Calculated properties

FeCrSr4O6 (C2/m), -0.8% axial strain in the [001] direction / vdW-DF2 / highest spin magnetic moment among all atomic sites 3.245 μB
potassium manganese chloride (KMnCl3) (Pm-3m), -3% (111) biaxial strain / HSE06 / highest spin magnetic moment among all atomic sites 4.547 μB / elastic strain energy 8.930 meV per atom / mean in-plane stress (negative in compression) -1.930 GPa [observed: unstrained KMnCl3 (α, Pnma): ordered moment 4.6 μB (for Mn)]
TiLiCs2Cl6 (P-3m1) / GGA-PBEsol / highest spin magnetic moment among all atomic sites 0.826 μB
ReU3O12 (Im-3m) / PBEsol+U / highest spin magnetic moment among all atomic sites 0.234 μB
Eu3Bi2 (R-3c) / HSE06 / highest spin magnetic moment among all atomic sites 6.732 μB
Li3CuF6 (R3) / HSE06 / highest spin magnetic moment among all atomic sites 1.218 μB
Zn3CoLa (Pm-3m), under 15 GPa pressure / optB88-vdW+SOC (remark: doubtful) / highest spin magnetic moment among all atomic sites 0.003 μB
TbNaS2 (R-3m) / HSE06 / highest spin magnetic moment among all atomic sites 5.899 μB
RbMnCl3 (P4/mbm), spins 120° spiral / LDA+U / highest spin magnetic moment among all atomic sites 4.560 μB / energy relative to the ferromagnetically initialized state -17.00 meV per Mn atom [observed: RbMnCl3 (phase not stated): ordered moment 3.9 μB (for Mn, 4.2 K, from (100)+(003)+(101) magnetic lines, neutron diffraction)]
VRb2F4 (I4/mmm), FM configuration / LDA / highest spin magnetic moment among all atomic sites 2.623 μB
FeBi2PbO6 (R3), R3 order with 100% unlike pairs / r²SCAN / highest spin magnetic moment among all atomic sites 3.942 μB
TiMnCl6 (R-3), +3.38% shear, axes [11-20] and [0001] / GGA-PBEsol / highest spin magnetic moment among all atomic sites 4.141 μB / elastic strain energy 2.056 meV per atom / shear stress component 0.899 GPa
BiAgCuF8 (Cm) / v2-sregTM / highest spin magnetic moment among all atomic sites 0.758 μB
V2Mo2SeTe7 (P3m1), on the lattice of W2Mo2SeTe7 / HSEsol / highest spin magnetic moment among all atomic sites 1.367 μB
chromium sulfide chloride (CrSCl) (Pmmn), +1% (001) biaxial strain / PBEsol+SOC / highest spin magnetic moment among all atomic sites 2.908 μB / maximum absolute site-resolved orbital moment m_orb 0.026 μB
Mn2NiMoO6 (R3), at 2 GPa / HSE06 (remark: doubtful) / highest spin magnetic moment among all atomic sites 4.410 μB
Ga4Zr2Er (I4/mmm) / r²SCAN / highest spin magnetic moment among all atomic sites 2.876 μB
PrSCl (P4/nmm), +3.6% shear, axes [110] and [001] / B3LYP / highest spin magnetic moment among all atomic sites 1.912 μB
MnAlBSnO6 (R3), fixed HgAlBSnO6 cell / r2SCANh / highest spin magnetic moment among all atomic sites 4.573 μB
Al2Ir2Fe2MnTi (I-4) / r²SCAN (remark: doubtful) / highest spin magnetic moment among all atomic sites 3.351 μB
V2OH2F2 (C2/c), +3.6% shear, axes [010] and [001] / optB88-vdW / highest spin magnetic moment among all atomic sites 1.878 μB
γ-manganese(II) sulfide / HSE06 (remark: not the ground state) / highest spin magnetic moment among all atomic sites 4.518 μB [observed: ordered moment 5 μB (wurtzite, for Mn)]
SnIn2NiO6 (R3) / MS1 / highest spin magnetic moment among all atomic sites 1.705 μB
AlNiLa2O6 (R-3) / HSE12 / highest spin magnetic moment among all atomic sites 1.281 μB
gallium ferrite (FeGaO3) (P63/mmc), moments aligned ↑↑↓↓ / LDA / highest spin magnetic moment among all atomic sites 4.010 μB / total energy with respect to the ferromagnetically initialised state -3.875 meV per Fe atom [observed: FeGaO3 (Pna21): ordered moment 4.5 μB (for Fe, Fe2 site)]
CrGaInScO6 (R3) / LDA / highest spin magnetic moment among all atomic sites 2.769 μB
Sr3Ir2CrO9 (Cmcm) / PBE+U / highest spin magnetic moment among all atomic sites 2.830 μB
EuHCl (P4/nmm), +1% uniaxial strain along [110] / PBEsol+SOC / highest spin magnetic moment among all atomic sites 6.601 μB / maximum absolute site-resolved orbital moment m_orb 0.126 μB
RhCdF6 (P-31c) / r²SCAN / highest spin magnetic moment among all atomic sites 0.743 μB
Mg2CoCuO6 (R3), on the lattice of Mg2IrCuO6 / r²SCAN / highest spin magnetic moment among all atomic sites 1.363 μB
C4H24Cl2N8NiO8S4 (P-1) / GGA-PBEsol / highest spin magnetic moment among all atomic sites 1.536 μB
BiCu2NdO2Se2 (P4mm) / PBEsol+U / highest spin magnetic moment among all atomic sites 2.855 μB